Sr2MgMoO6 (Fm-3m); DFT-PBEsol; computed band gap: 2.08 eV [measured: Sr2MgMoO6 (I4/m): band gap = 2.7 eV (powder, diffuse reflectance)]
wurtzite boron phosphide (No. 186), under uniaxial strain of -1.6% in the [0001] direction; CAM-B3LYP; computed band gap: 4.72 eV [measured: unstrained BP (F-43m): band gap = 2.1 eV (indirect)]
MgNi2La (No. 166); HSE12s+SOC; computed band gap: 0.00 eV
Pt3SnS8 (No. 164); HSEsol; computed band gap: 1.09 eV
Sc4PAsBi2 (No. 10), under 1.5 GPa pressure; HSEsol+SOC; computed band gap: 0.00 eV
Pt2As (I4/mmm); HSEsol; computed band gap: 0.00 eV
Mg3STe2 (No. 44); PBEsol+U; computed band gap: 1.87 eV
ZnAuZr (No. 38); HISS; computed band gap: 0.00 eV
Ti2YN3 (No. 139); MS0; computed band gap: 0.00 eV
CaSnN2 (I-42d); r2SCANh; computed band gap: 2.38 eV [measured: CaSnN2 (R-3m): band gap = 2.3 eV (UV-vis diffuse reflectance)]
CoTa4Si (No. 97), +1.6% axial strain along [110] at fixed cross-section; DFT-HSE06; computed band gap: 0.00 eV
cassiterite (tin dioxide), under uniaxial strain of -0.8% in the [110] direction; HISS; computed band gap: 4.44 eV [measured: unstrained SnO2 (rutile, P42/mnm): band gap = 3.5 eV]
HfSc3Ga4Sb4 (I4mm); vdW-DF-cx; computed band gap: 0.00 eV
Sn2CdO2Br2 (No. 12); r2SCAN+rVV10; computed band gap: 2.29 eV
MgLu3O (Pm-3m), +2% biaxial strain in the (111) plane; DFT-PBEsol; computed band gap: 0.00 eV
PbN3Cl (P21/m), +2.4% uniaxial strain along [001]; HISS; computed band gap: 4.14 eV